DFT results

- Cs2InAsCl6 (Fm-3m, No. 225), gap: own, wavelength: 589, thickness: 500: r2SCAN+rVV10 with independent particles and r2SCAN+rVV10's gap, where absorption reaches 1 per μm photon energy at which the absorption coefficient reaches 1 μm⁻¹ 0.36 eV
- Al2B2P2O11 (Cm, No. 8): PBE net magnetic moment μ 0.00 μ_B/atom
- RuSi4P4 (P1, No. 1): G0W0 with the Wannier-Mott model (from r2SCAN) (remark: with the Wannier-Mott model standing in for that equation, estimated for the indirect exciton, with the direct one at 2.37 eV) computed optical bandgap at the G0W0/BSE level 1.96 eV [measured: optical gap = 1.9 eV (at an unstated temperature, by diffuse reflectance)]
- K2Mn3Br8 (R-3m): r2SCAN+U+rVV10 (remark: the magnetic order is undecided) site magnetic moment (max.) 4.57 Bohr magnetons, magnetization 0.43 T, E(lowest non-FM order) − E(FM) 0.0 meV per magnetic atom
- PbSe (P63/mmc): r2SCAN+rVV10 heat of formation -0.64 eV/atom [measured: PbSe (Fm-3m): formation enthalpy = -24.6 kcal/mol (298 K)]
- ScTaVB6 (scandium tantalum vanadium boride) (P6mm, No. 183): r²SCAN computed band gap 0.00 eV
- Tl2MnSnTe4 (thallium manganese tin telluride) (I-42m, No. 121): r²SCAN site magnetic moment (max.) 4.41 Bohr magnetons, magnetization 0.00 T, E(lowest non-FM order) − E(FM) -14 meV per magnetic atom
- EuCdPH (R-3m): r²SCAN net magnetic moment μ 1.75 μ_B/atom
- W3CoB (tungsten cobalt boride) (Cmcm, No. 63), non-spin-polarized: r²SCAN atomic volume 13.0 Å³ per atom
- K3BiF6 (P21/c): r2SCAN+rVV10 atomic volume 18.8 Å³ per atom
- CeOsSi3 (cerium osmium silicide) (I4mm, No. 107): PBE heat of formation -0.64 eV/atom
- LuVGe (lutetium vanadium germanide) (I4/mmm, No. 139): r²SCAN computed band gap 0.00 eV
- Ra2FeGeO6 (P21, No. 4): r²SCAN atomic volume 18.0 Å³ per atom
- BiOF (bismuth oxyfluoride) (P4/nmm, No. 129): PBE atomic volume 17.9 Å³ per atom
- V4Si2O11 (P-1, No. 2): r2SCAN+U (remark: the magnetic order is undecided) net magnetic moment μ 0.00 μ_B/atom
- Cs3GdI6 (cesium gadolinium iodide) (R-3c, No. 167): PBE site magnetic moment (max.) 6.91 Bohr magnetons, magnetization 0.14 T, E(lowest non-FM order) − E(FM) 0.0 meV per magnetic atom
- LiGdSi (lithium gadolinium silicide) (P-62m, No. 189): PBE heat of formation -0.59 eV/atom
- anti-K2NiF4-type Sr4Sb2O: PBE atomic volume 31.0 Å³ per atom
- Cs2HgI4 (P21/m): PBE density 4.26 g/cc, energy above the convex hull of competing phases 8 meV atom⁻¹, cohesive energy per atom 2.04 eV/atom
- KOsO3 (potassium osmium oxide) (Pm-3m, No. 221): r2SCAN linear response, Monte Carlo T_N (linear response) 789 K
- TiVGaC (titanium vanadium gallium carbide) (P-3m1, No. 164): r²SCAN density 5.92 g/cc, energy above the convex hull of competing phases 9 meV atom⁻¹, cohesive energy per atom 5.66 eV/atom, D(EF) 0.34 per eV per atom
- Sc3SbSe6 (C2/m): r2SCAN+rVV10 computed band gap 1.59 eV
- KNb3Te6 (P-62m): r2SCAN+rVV10 compression modulus 25 GPa
- CsY2F7 (cesium yttrium fluoride) (Cmmm, No. 65): r²SCAN occupied Cs p-band center -4.04 eV
- Rb4CdCl6 (rubidium cadmium chloride) (R-3c, No. 167): r2SCAN+rVV10 atomic volume 30.9 Å³ per atom [measured: volume = 31.61 Å³/atom (diffraction)]
- Be4BP (I41/amd, No. 141): r²SCAN heat of formation -0.14 eV/atom
- intermetallic NaAlSn2 (I-42d, No. 122): PBE density 4.21 g/cc, energy above the convex hull of competing phases 11 meV atom⁻¹, cohesive energy per atom 2.82 eV/atom
- BaLa2Os2ON6 (I4/mmm, No. 139): the learned potential PET-MAD, at its own relaxed structure and not DFT's volume after relaxation with a machine-learning potential only 13.49 Å³ per atom, E_form (relaxed and evaluated with an ML potential) -0.893 eV/atom, distance to the convex hull for the structure optimised solely with a machine-learnt potential 148 meV atom⁻¹
- K2WCl6 (potassium hexachlorotungstate(IV)) (I4/m, No. 87): r2SCAN+rVV10 net magnetic moment μ 0.00 μ_B/atom
- MnCo2As (manganese cobalt arsenide) (Cmcm, No. 63): r²SCAN atomic volume 13.2 Å³ per atom
- SrTa2O6 (strontium metatantalate) (P4/mmm, No. 123): PBEsol heat of formation -3.07 eV/atom
- Au4P2S6 (C2): HSE06 computed direct band gap 1.81 eV